Compound, Space group, System, measured, Functional, Remark, Result
Ta₂ZrC₃, "P3̄m1, no. 164", -, -, r²SCAN, -, redness a* less yellowness b* 3.5
Ce₄N₃F, "Cmmm, no. 65", -, -, r²SCAN, the magnetic order is undecided, largest atomic moment 0.75 μB; magnetisation 0.03 T; size of the spin polarisation at Fermi level 18 %; lead of parallel spins over the best other order -21 meV per magnetic atom
Zr₄BN₂, "Cmcm, no. 63", -, -, isotropic Eliashberg theory in r2SCAN, -, superconducting temperature by isotropic Eliashberg theory 0.2 K
KZnAs, P-6m2, -, -, HSE, -, computed least direct gap 1.17 eV
NiAs-type NiBi, P63/mmc, -, -, r²SCAN, -, ratio of the second-greatest to the greatest of the three principal plasma energies 1; share of sunlight that a flat surface absorbs 32 %; transmittance of daylight through a film 200 nm thick 0.00 %; plasmonic quality −ε1/ε2 at 555 nm 0.20; reflectance at 555 nm 52 %; contrast of the reflectance between polarisations at 555 nm 20 points
AgYSb, "F4̄3m, no. 216", -, -, r2SCAN+rVV10, -, density 7.04 g/cm³; energy above competing phases 384 meV/atom; cohesive energy 3.99 eV/atom; states at Fermi level 0.55 per eV per atom
alpha-B, R-3m, -, "B (β-B, R-3m): thermal conductivity 27 W/(m K)", Boltzmann equation in r2SCAN, -, "share of the lattice thermal conductivity that is tunnelling between modes at 300 K by the Boltzmann equation in r2SCAN 0.33 %; ratio of the best direction's lattice thermal conductivity to the worst's at 300 K by the Boltzmann equation in r2SCAN 1.93; lattice thermal conductivity in its worst direction at 300 K by the Boltzmann equation in r2SCAN 89.16 W/(m K); mean width of the phonons, as a share of their frequency, at 300 K by the Boltzmann equation in r2SCAN 0.22 %; mean lattice thermal conductivity at 300 K by the Boltzmann equation in r2SCAN 116.80 W/(m K); mean lattice thermal conductivity in r2SCAN at 300 K in grains of 20 nm 15.8 W/(m K)"
PbSb2O6-type CaSb₂O₆, "P3̄1m, no. 162", -, -, r²SCAN, -, electronic permittivity by r2SCAN 3.37
2H-Ag, -, -, -, r²SCAN, -, energy of formation 0.01 eV per atom
ErBiTe3, R3m, -, -, r2SCANh, 4f moments left out, net moment 0.00 μB per atom
GaMgAgTe₃, "C222₁, no. 20", temperature: 300, -, r2SCAN+rVV10, -, lattice thermal conductivity in its best direction at 300 K by the Boltzmann equation in r2SCAN 1.94 W/(m K); mean lattice thermal conductivity with one isotope of each element at 300 K by the Boltzmann equation in r2SCAN 1.73 W/(m K); share of the heat-carrying phonons' scattering that is by four-phonon collisions at 300 K by the Boltzmann equation in r2SCAN 22.3 %; free path beyond which half of the heat is carried at 300 K by the Boltzmann equation in r2SCAN 66.5 nm; lattice thermal conductivity along a at 300 K by the Boltzmann equation in r2SCAN 1.83 W/(m K); lattice thermal conductivity along b at 300 K by the Boltzmann equation in r2SCAN 1.38 W/(m K)
Y4PdCd, F-43m, (211) surface, -, r²SCAN, -, surface energy 1.17 J/m²
ZnPdSc, "Pnma, no. 62", -, -, "r2SCAN, quasi-harmonic to first order", -, mean linear thermal expansion at 300 K by r2SCAN 13.4 10⁻⁶/K; mean linear thermal expansion from 300 to 1000 K by r2SCAN 14.0 10⁻⁶/K; mean Grüneisen parameter at 300 K by r2SCAN 1.76; thermal pressure coefficient at 300 K by r2SCAN 4.11 MPa/K
Rh₃Ti₂Ca, "P4/mmm, no. 123", -, -, r²SCAN, -, density 7.43 g/cm³; energy above competing phases -18 meV/atom; cohesive energy 5.36 eV/atom; states at Fermi level 0.63 per eV per atom
Nb3Se2, I4/mmm, -, -, isotropic Eliashberg theory in r2SCAN, -, superconducting temperature by isotropic Eliashberg theory 0.3 K
O3-NaCoO2, R-3m, -, "thermal conductivity 37 W/(m K) (in the basal plane, 300 K)", Boltzmann equation in r2SCAN+U, -, "share of the lattice thermal conductivity that is tunnelling between modes at 300 K by the Boltzmann equation in r2SCAN+U 0.45 %; ratio of the lattice thermal conductivity in r2SCAN+U at 300 K in the best direction to that in the worst 3.29; lattice thermal conductivity in r2SCAN+U at 300 K in the worst direction 16.11 W/(m K); mean width of the phonons, as a share of their frequency, in r2SCAN+U at 300 K 0.8 %; mean lattice thermal conductivity at 300 K by the Boltzmann equation in r2SCAN+U 40.71 W/(m K)"
Re₂Ho₂C₃, "C2/m, no. 12", -, -, r²SCAN, -, density 12.50 g/cm³; energy above competing phases -20 meV/atom; states at Fermi level 0.33 per eV per atom
MgTb₂Ge₃, "Pnma, no. 62", -, -, r²SCAN, -, volume 22.2 Å³ per atom
NbGaO₄, "C2/m, no. 12", -, NbGaO4 (C2): volume 12.59 Å³/atom (diffraction), HSE, -, volume 12.4 Å³ per atom
NaS2, I-42d, (100) surface, -, r²SCAN, perhaps lowered by a distortion, surface energy 0.33 J/m²
Fe9O10, P-1, "gap: own, wavelength: 700, thickness: 200", -, r2SCAN+U, -, computed height of the onset of absorption above the band gap 0.13 eV; refractive index at 700 nm 2.28; birefringence at 700 nm 0.127
Pb₂IClF₂, "P4/nmm, no. 129", -, -, HSE, -, computed least direct gap 3.01 eV
ordered Cd₀.₈Zn₀.₂Se, "I4̄, no. 82", "temperature: 900, bands: hse06, carriers: electrons, doping: 19", -, "derived from AMSET without the carriers' screening of phonons (r2SCAN's bands fitted to HSE06's, with spin-orbit coupling), and from the phonons' Boltzmann equation (r2SCAN+rVV10)", -, peak figure of merit with electrons at 900 K for the lattice scaled from 300 K 0.294
GaZnAsS, "R3m, no. 160", -, -, Boltzmann equation in the hybrid HSE06, -, "share of the lattice thermal conductivity that is tunnelling between modes at 300 K by the Boltzmann equation in HSE06 0.52 %; ratio of the best direction's lattice thermal conductivity to the worst's at 300 K by the Boltzmann equation in HSE06 1.03; lattice thermal conductivity in its worst direction at 300 K by the Boltzmann equation in HSE06 19.64 W/(m K); mean width of the phonons, as a share of their frequency, at 300 K by the Boltzmann equation in HSE06 1.41 %; mean lattice thermal conductivity at 300 K by the Boltzmann equation in HSE06 19.98 W/(m K); mean lattice thermal conductivity in HSE06 at 300 K in grains of 20 nm 3.78 W/(m K)"
RbIn2Sn2, I4/mmm, -, -, r2SCAN+rVV10, -, density 5.76 g/cm³; energy above competing phases -3 meV/atom; cohesive energy 2.83 eV/atom; states at Fermi level 0.21 per eV per atom
sulvanite-type TaCu₃Te₄, -, "temperature: 300, mass of: Ta, mass: 28.0", -, "Boltzmann equation in r2SCAN, with Ta's mass set to 28", -, "mean lattice thermal conductivity at 300 K by the Boltzmann equation in r2SCAN, with one element's mass changed 4.88 W/(m K); lattice thermal conductivity in its best direction at 300 K by the Boltzmann equation in r2SCAN, with one element's mass changed 4.88 W/(m K); lattice thermal conductivity in its worst direction at 300 K by the Boltzmann equation in r2SCAN, with one element's mass changed 4.88 W/(m K); ratio of the best direction's lattice thermal conductivity to the worst's at 300 K by the Boltzmann equation in r2SCAN, with one element's mass changed 1.00; mean lattice thermal conductivity with one isotope of each element at 300 K by the Boltzmann equation in r2SCAN, with one element's mass changed 4.96 W/(m K); mean width of the phonons, as a share of their frequency, at 300 K by the Boltzmann equation in r2SCAN, with one element's mass changed 1.06 %"
TlSm₂Te(321) slab, "Fm3̄m, no. 225", -, -, r²SCAN, -, work function 3.32 eV
YTlTe₄, "P4/nbm, no. 125", -, -, r²SCAN, -, lattice thermal conductivity in its best direction at 300 K by the Boltzmann equation in r2SCAN 0.78 W/(m K); rise in the lattice thermal conductivity in r2SCAN at 300 K with one isotope of each element 0.54 %
Ta3Te2, I4/mmm, -, -, r²SCAN, -, density 11.47 g/cm³; energy above competing phases 40 meV/atom; cohesive energy 5.96 eV/atom; states at Fermi level 0.47 per eV per atom
Sc6MgRu5, Immm, -, -, r²SCAN, -, net moment 0.00 μB per atom
Pt₂Mo(013) slab, "Immm, no. 71", -, -, r2SCAN+rVV10, -, surface energy 2.83 J/m²
Ta₂MgO₆, "Pc, no. 7", -, -, r2SCAN+U, -, net moment 0.00 μB per atom